Q: What does r²SCAN give for Heusler TiCo2Sn [Fm-3m]?
A: The DOS near E_F (about ±0.2 eV) is 0.216 states/eV per atom, the ⟨v_F⟩ is 4.447 10⁵ m/s, the spin polarization ratio near the Fermi energy is 98.67 % and the max. atomic spin moment m_s is 1.242 μ_B.
Experimentally, it has an ordered moment of 1.03 μB (for Co, Moment per Co).

Task: estimate the LDA result for BaPt2Li4 intermetallic [I4/mmm].
Answer: DOS near E_F (about ±0.2 eV) 0.521 states/eV per atom

Q: What does BEEF-vdW give for Ca3In2Ga [Cmmm]?
A: The DOS near E_F (about ±0.2 eV) is 0.475 states/eV per atom.

Q: What does N12 give for As5P3 [P3m1] (+3% uniaxial strain along [11-20], other dimensions held)?
A: The DOS near E_F (about ±0.2 eV) is 0.125 states/eV per atom.